Compound; Symmetry; Theory; Result; lab value
α-Na3PS4; -; r2SCAN; electron band mass 0.65 m_e; -
Ca3PtIn5; P-62m; r2SCAN; bulk modulus 52 GPa; -
PdSe2; Pnnm; HSE06; theoretical E_g 0.0 eV; PdSe2 (layered pentagonal, Pbca): band gap = 0.5 eV (optical transmission and reflection)
MnV15; Cmmm, No. 65; r2SCAN; g(E_F) 1.34 per eV per atom; -
Ca2EuAsCl3; P4/mmm; r2SCAN+rVV10; "number of 4p electrons per arsenic atom in filled states 4.7; occupied As 4p band center relative to the Fermi level -2.67 eV; number of 3p electrons per chlorine atom in filled states 5.6; occupied Cl 3p band center relative to the Fermi level -6.01 eV"; -
BiMg3Y4; R-3m, No. 166; r2SCAN; "width of the hyperbolic region 0.00 eV; absorptive part ε_2 of the interband dielectric function averaged from 800 to 2500 nm 31"; -
RhSrBaAs; Amm2, No. 38; r2SCAN+rVV10; "number of 4p electrons per arsenic atom in filled states 4.5; occupied As 4p band center relative to the Fermi level -2.88 eV"; -
ordered YPt2Sn0.5Ge1.5; P-4m2, No. 115; r2SCAN; E_f -0.9 eV atom⁻¹; -